Calculated properties

The (11-20) facet of CoAg in P-6m2 (6.8 Å thin film) was studied in PBE, where its mean nearest-neighbour distance equals 2.487 Å, its geometric slab thickness excluding atomic radii equals 5.838 Å and its minimum distance between any two atoms equals 2.229 Å.

A 2D sheet of 3R-MoSe2 (number of layers: 3) was studied in revTPSS, where its theoretical energy gap equals 0.91 eV. As measured, MoSe2 (R3m) has an optical gap of 1.54 eV (nanostructure, 1 layer, photoluminescence).

Within PBE+D3(BJ), a 2D sheet of W2S3Se in P2/m (number of layers: 2) (remark: doubtful) is found to have an electron effective mass m* of 0.64 m₀.

The (11-20) facet of GaBP2 in P3m1 (3.5 Å thin film) was studied in PBE, where its ionization potential (IP) equals 5.57 eV.

Sn4TeS3 in Pm-3m was studied in r²SCAN (remark: doubtful), where its G_H equals 30.82 GPa, its Young's modulus (Voigt–Reuss–Hill average) equals 78.06 GPa, its VRH Poisson's ratio equals 0.266, its polycrystalline longitudinal sound velocity equals 4.216 km s⁻¹, its transverse wave speed c_T in a polycrystalline solid equals 2.379 km s⁻¹ and its Debye temperature from elastic wave velocities equals 263.8 K.

Neutral V_Rh in Ru2RhNiAl4 in Pmm2 (relative to the pure elements, supercell of 32 atoms) was studied in MACE-MPA-0 (machine-learned potential), where its defect formation enthalpy ΔH_f equals 2.30 eV.

The (11-20) facet of GaBSb2 in P3m1 (7.9 Å thin film) was studied in PBEsol, where its mean nearest-neighbour distance equals 2.339 Å, its geometric slab thickness excluding atomic radii equals 7.064 Å and its minimum distance between any two atoms equals 2.214 Å.

Within PBE, the (11-20) facet of nickeline (NiAs) in P6_3/mmc (7.3 Å thin film) is found to have a surface formation energy of 0.89 J/m².

Within r²SCAN, the (100) facet of CsAg3S2 in C2/m (14.6 Å thin film) is found to have an electron affinity of 3.24 eV.

Within LDA (VWN), the (0001) facet of Au3Mg2 in P-3m1 (11.2 Å thin film) is found to have a theoretical energy gap of 0.00 eV.

The (010) facet of CrFeTe2 in Imm2 (11.4 Å thin film) was studied in PBE, where its average DOS within approximately ±0.2 eV of the Fermi level equals 0.698 states/eV per atom, its degree of spin polarisation around E_F equals -17.30 % and its maximum site-projected spin moment equals 3.401 μ_B.

Within PBE, neutral V_Pt in PtPdSi2 in Pmc2_1 ((001) biaxial strain ε = -2% (indexed on the ordered crystal's axes), 32 atoms per cell) is found to have an average outward relaxation of the first-neighbor shell around the defect of -0.111 Å and a largest host-atom relaxation distance of 0.256 Å.

Within LAK, a 2D sheet of Sb2Se2Te in R3m (number of layers: 2) (remark: doubtful) is found to have an electron affinity of 4.86 eV.

Sn_Al (10-fold site) in PtCuAl4 in R-3m (substitution level 1/16) was studied in PBE (remark: doubtful: it includes the strain energy of another functional's geometry), where its ΔE_sub equals 0.50 eV.

Within PBEsol, Co3Ru in P6_3/mmc is found to have an average DOS within approximately ±0.4 eV of the Fermi level of 1.442 states/eV per atom, a degree of spin polarisation around E_F of 16.81 % and a maximum site-projected spin moment of 0.900 μ_B.

In2CS in P3m1 was studied in PBE (remark: doubtful), where its elastic constant C44 equals 16.12 GPa, its VRH Poisson's ratio equals 0.302, its polycrystalline longitudinal sound velocity equals 4.301 km s⁻¹, its transverse wave speed c_T in a polycrystalline solid equals 2.289 km s⁻¹ and its Debye temperature from elastic wave velocities equals 272.0 K.